Computed values

ordered Ta0.5Nb0.5P2 in Cm, no. 8 by revTPSS (remark: doubtful: it includes the strain energy of another functional's geometry) => ΔEf -0.74 eV atom⁻¹
VMo3S2Te6 in Pmm2, no. 25 by DFT-LDA (remark: doubtful: it includes the strain energy of another functional's geometry) => ΔEf -0.45 eV atom⁻¹
Ta2NbVO10 in Pm by r2SCAN meta-GGA => ΔEf -2.85 eV atom⁻¹
intermetallic TiCoNiAl in P4mm, no. 99 by PET-OMat-S (machine-learned potential) => ΔEf -0.52 eV atom⁻¹
ordered Hf0.75Zr0.25O2 in P1, no. 1 by GGA-PBE => ΔEf -3.51 eV atom⁻¹
anatase-type zirconium oxide by rSCAN (remark: doubtful: it includes the strain energy of another functional's geometry) => ΔEf -3.77 eV atom⁻¹ [expt.: ZrO2 (phase not stated): formation enthalpy -1100.8 kJ/mol (298 K)]
SnGeSeTe in Pm, no. 6 by DFT-LDA => ΔEf -0.21 eV atom⁻¹
Sb6Se2Te7 in C2/m, no. 12, two-dimensional crystal, 1-layer slab by PET-OMat-S+D3(BJ) (machine-learned potential) => ΔEf -0.08 eV atom⁻¹
Ga5InAs2PSb3 in Cm, no. 8 by DFT-LDA (remark: doubtful: it includes the strain energy of another functional's geometry) => ΔEf -0.17 eV atom⁻¹
intermetallic Mo3Sn in P63/mmc, no. 194 by GGA-PBEsol => ΔEf 0.12 eV atom⁻¹
scandium bismuth aluminum oxide (Sc2BiAlO6) in R-3, no. 148 by MACE-MPA-0 (machine-learned potential) => ΔEf -2.82 eV atom⁻¹
SnSeS in Imma, no. 74 by r2SCAN meta-GGA => ΔEf -0.46 eV atom⁻¹
GaInNSb in R3m, no. 160 by PET-OMat-S (machine-learned potential) => ΔEf 0.11 eV atom⁻¹
Hf5CP2N2 in Cm, no. 8 by GGA-PBEsol (remark: doubtful: it includes the strain energy of another functional's geometry) => ΔEf -1.27 eV atom⁻¹
Si2CGe in P3m1, no. 156 by GGA-PBE => ΔEf 0.36 eV atom⁻¹
Ge2Si in P3m1, no. 156 by PET-OMat-S (machine-learned potential) => ΔEf 0.02 eV atom⁻¹
InAlGaN3 in Cm by GGA-PBEsol (remark: doubtful: it includes the strain energy of another functional's geometry) => ΔEf -0.62 eV atom⁻¹
tungsten molybdenum tin telluride (WMo2SnTe8) in Pm, no. 6, two-dimensional crystal, 1-layer slab by MACE-MPA-0 (machine-learned potential) (remark: doubtful: it includes the strain energy of another functional's geometry) => ΔEf -0.08 eV atom⁻¹
Y4P2S3 in P-6m2, no. 187 by DFT-LDA => ΔEf -1.70 eV atom⁻¹
CdNi2Br6 in C2/m by rev-vdW-DF2 => ΔEf -0.75 eV atom⁻¹
GeIn2Te4 in R3m, no. 160 by r²SCAN+rVV10 => ΔEf -0.28 eV atom⁻¹
Cd6Zn2S3Se5 in Cm, no. 8 by DFT-LDA => ΔEf -0.59 eV atom⁻¹
hafnium zirconium titanium nitride (HfZr2Ti5N4) in Amm2, no. 38 by DFT-LDA (remark: doubtful: it includes the strain energy of another functional's geometry) => ΔEf -1.55 eV atom⁻¹
beta-trisilicon tetranitride in P63/m, no. 176 by SCAN (remark: doubtful: it includes the strain energy of another functional's geometry) => ΔEf -1.33 eV atom⁻¹ [expt.: formation enthalpy -828 kJ/mol, or -1.226 eV/atom (powder, 298.15 K, fluorine combustion calorimetry)]